* WO3 (tungstia) [P-421m]: RPBE (remark: doubtful: it includes the strain energy of another functional's geometry) formation energy from the elements -2.03 eV atom⁻¹ [measured: WO3 (P21/c): formation enthalpy = -842.9 kJ/mol, or -2.184 eV/atom]
* BaCsI3 [Pm-3m]: PBE+D3 formation energy from the elements -1.95 eV atom⁻¹
* 4H-carborundum [P63mc]: PBEsol formation energy from the elements -0.28 eV atom⁻¹ [measured: formation enthalpy = -66.6 kJ/mol (4H)]
* InGaP2 [Cm]: LDA (remark: doubtful: it includes the strain energy of another functional's geometry) formation energy from the elements -0.26 eV atom⁻¹